Calculated properties

| crystal | symmetry | case | theory | remark | highest optical phonon frequency at Γ [cm^-1] | lab value |
|---|---|---|---|---|---|---|
| WMo7N8 | P3m1 | - | PET-OMat-S (machine-learned potential) | without LO-TO splitting | 604 | - |
| CdZnS2 | P-4m2 | fixed CdZnSe2 cell | Stillinger-Weber (force field) | without LO-TO splitting | 396 | - |
| In5BN6 | R3 | - | MACE-MPA-0 (machine-learned potential) | without LO-TO splitting | 611 | - |
| 1T-TiS2 | - | (0001) in-plane biaxial strain of +1% | rev-vdW-DF2 | without LO-TO splitting | 364 | - |
| MgZnO2 | P3m1 | uniaxial [0001] strain of +2.4% | PBE | without LO-TO splitting | 511 | - |
| wurtzite InSb | - | +1.6% equibiaxial strain in (0001), other strain components zero | MACE-MPA-0+D3(BJ) (machine-learned potential) | without LO-TO splitting | 176 | unstrained InSb (zinc blende, F-43m): highest zone-centre phonon = 180 cm⁻¹ (Raman spectroscopy) |
| ZrSnSe4 | - | sheet, +3% biaxial strain in its plane | PBE | without LO-TO splitting | 214 | - |
| YAl3Te4 | I422 | - | SevenNet-0 (machine-learned potential) | without LO-TO splitting | 298 | - |
| W5GeSi9 | Fmm2 | - | MACE-MPA-0 (machine-learned potential) | without LO-TO splitting | 400 | - |
| ilmenite-type ZnSnO3 | - | - | PET-MAD-S 1.6 (machine-learned potential) | without LO-TO splitting | 632 | - |
| Ga5P4As | Imm2 | - | PBE | without LO-TO splitting | 366 | - |
| Al4SeS3 | P3m1 | fixed Ga4SeS3 cell | PBE+D3(BJ) | without LO-TO splitting | 486 | - |
| Ba2SrTi3O9 | Pmm2 | uniaxial [010] strain of +1% | PBE | without LO-TO splitting | 690 | - |
| delta-TiH2 | - | - | PBEsol | without LO-TO splitting | 1311 | - |
| BiMoN3 | P4mm | - | PET-OMat-S (machine-learned potential) | without LO-TO splitting | 915 | - |
| Mg3ZnO4 | Pmmm | - | PBEsol | without LO-TO splitting | 565 | - |